First-principles data

Calculations on Ag2CdGeTe3S (space group #8) with HSE06 yield a calculated least direct gap of 0.68 eV and a density of 5.68 g/cm³. With HSE06, we obtain for Sr3InP3 (space group #62) a calculated least direct gap of 1.45 eV. Calculations on ZnCrO4 (space group Cmcm) with HSE06+D3 yield a calculated least direct gap of 3.54 eV, a density of 4.27 g/cm³ and an energy above competing phases of 82 meV/atom. Calculations on stannite Cu2HgGeTe4 with HSE06 yield a calculated least direct gap of 0.42 eV. Calculations on Cu2HgSiSe3S (space group Cm) with HSE06 yield a calculated least direct gap of 1.10 eV. With HSE06, we obtain for TlCuPSe3 (space group #14) a calculated least direct gap of 2.34 eV. With r2SCAN+rVV10, we obtain for CsSbS2 (space group P21/c) a calculated least direct gap of 2.33 eV. With HSE06, we obtain for LaSnF7 (space group #14) a calculated least direct gap of 7.83 eV. With HSE06, we obtain for La4In4O11 (space group #1) a calculated least direct gap of 2.23 eV. With HSE06, we obtain for NiAsO3 (space group #162) a calculated least direct gap of 3.86 eV. With HSE06, we obtain for Cu2Al2TeSe3 (space group #5) a calculated least direct gap of 2.11 eV. Calculations on ZnInAsTe (space group #160) with HSE06+D3 yield a calculated least direct gap of 1.15 eV, a calculated band gap with spin-orbit coupling of 0.94 eV, a density of 5.78 g/cm³ and an energy above competing phases of 15 meV/atom. With r2SCAN+rVV10, we obtain for MgAuInSe3 (space group #8) a calculated least direct gap of 0.15 eV. Calculations on Ca4Nb2O9 (space group #165) with HSE06 yield a calculated least direct gap of 5.68 eV, a density of 4.04 g/cm³ and an energy above competing phases of -36 meV/atom. In the lab, Ba2YTaO6 (Fm-3m) shows a band gap of 4.6 eV (powder, diffuse reflectance). With HSE06, we obtain for Ba2YTaO6 (space group I4/m) a calculated least direct gap of 5.11 eV, a density of 7.09 g/cm³ and an energy above competing phases of -64 meV/atom. With HSE06, we obtain for ilmenite-type ZnGeO3 (space group R-3) a calculated least direct gap of 4.64 eV, a density of 6.25 g/cm³ and an energy above competing phases of 37 meV/atom.